Calculated properties

| Crystal | Space group | System | Method | Remark | Result | experimental value |
|---|---|---|---|---|---|---|
| K3Ca2F7 | I4/mmm | - | PET-MAD-S 1.6 (machine-learned potential) | - | isotropic shear modulus μ (Hill approximation) 25.02 GPa; Hill-averaged Young's modulus 63.71 GPa; C11 112.4 GPa; C12 12.74 GPa; C13 17.42 GPa; C33 101.5 GPa | - |
| Bi2Sr2O2Se3 | No. 12 | at 6 GPa | DFT-HSE06 | - | cell length a 12.98 Å; unit cell dimension b 3.983 Å; unit cell dimension c 9.144 Å; D_calc 7.162 g/cc; avg. NN distance rNN 2.408 Å; shortest Sr–neighbor distance in the first coordination shell 2.417 Å | - |
| PdCo3B2 | Fmm2 | - | DFT-PBEsol | - | volume 9.2 Å^3/atom | - |
| PtCo | No. 62 | - | DFT-PBEsol | - | DOS within ~0.2 eV of EF 0.949 states/eV per atom; spin polarisation near the Fermi level -63.51 %; isotropic shear modulus μ (Hill approximation) 91.48 GPa; Hill-averaged Young's modulus 244.9 GPa; largest atomic spin magnetic moment 1.895 Bohr magnetons; isotropic Poisson ratio (VRH) 0.338 | PtCo (P4/mmm): ordered moment = 1.7 μB (for Co, on a powder); PtCo (phase not stated): Young's modulus = 196.13 GPa (tempered after quenching, partly ordered) |
| Cu4PdSr | No. 187 | - | DFT-PBEsol | - | volume 15.8 Å^3/atom | - |
| CuPd2Sb | No. 71 | - | PET-OMat-S (machine-learned potential) | doubtful | incompressibility 131 GPa | - |
| U4Te3O4 | No. 139 | - | MACE-MPA-0 (machine-learned potential) | - | volume 20.1 Å^3/atom | - |
| Al2ScLaO6 | No. 123 | at 9 GPa | DFT-r2SCAN | - | directionally averaged hole effective mass (harmonic mean) 0.844 mₑ | - |
| Al2In3P5 | No. 160 | -3% biaxial strain in the (11-20) plane, other dimensions held | DFT-r2SCAN | - | avg. NN distance rNN 2.396 Å; shortest P–neighbor distance in the first coordination shell 2.305 Å; longest center-to-vertex distance in the P coordination polyhedron 2.503 Å | - |
| SnIn2Au5 | No. 139 | - | MS-B86bl | doubtful | DOS within ~0.2 eV of EF 0.305 states/eV per atom | - |
| C10H4Cl5NO2S | No. 2 | -1% uniaxial strain along [001] | HSE06+D3(BJ) | - | computed band gap 3.28 eV | - |
| MoTa2Ti | No. 71 | - | LAK | - | DOS within ~0.2 eV of EF 1.039 states/eV per atom; mean carrier speed at the Fermi energy 3.814 10⁵ m/s | - |
| C6H6N2O2Te | No. 2 | - | rVV10 | - | electron band mass 2.23 mₑ | - |
| K2NiF4-type Ca2SiO4 | - | - | MACE-MPA-0 (machine-learned potential) | - | formation energy -3.03 eV/atom | Ca2SiO4 (phase not stated): formation enthalpy = -538 kcal/mol (298 K) |
| Sb2AsTe | No. 166 | - | DFT-PBEsol | without LO-TO splitting | ω_max(Γ) 141 cm^-1 | - |
| spinel ZnGa2O4 | Fd-3m | +0.8% uniaxial strain along [001] | DFT-PBEsol | - | electron band mass 0.24 mₑ | - |
| Cd3MgS2Se2 | No. 160 | +2% biaxial strain in the (0001) plane | TPSSh | - | computed min. direct gap 1.174 eV | - |
| Ge2MgS2Te | No. 164 | - | MACE-MPA-0 (machine-learned potential) | without LO-TO splitting | ω_max(Γ) 248 cm^-1 | - |
| W | Pm-3n | - | DFT-r2SCAN | - | volume 16.2 Å^3/atom | volume = 16.42 Å³/atom (diffraction) |
| TiAl3-type InPd3 | No. 139 | +3% uniaxial strain along [100] | PET-OMat-S (machine-learned potential) | - | volume 16.6 Å^3/atom | - |
| SiSn | I-4m2 | - | DFT-r2SCAN | - | DOS within ~0.2 eV of EF 0.382 states/eV per atom; mean carrier speed at the Fermi energy 12.77 10⁵ m/s | - |
| SiO2 | No. 1 | +2% uniaxial strain along [100] | DFT-HSE06 | doubtful | directionally averaged hole effective mass (harmonic mean) 4.387 mₑ | - |
| Cu3FeZr4 | No. 123 | - | optB88-vdW | doubtful: it includes the strain energy of another functional's geometry | formation energy -0.15 eV/atom | - |
| BaB2F8 | No. 164 | - | DD-r²SCANH | - | computed band gap 13.95 eV | - |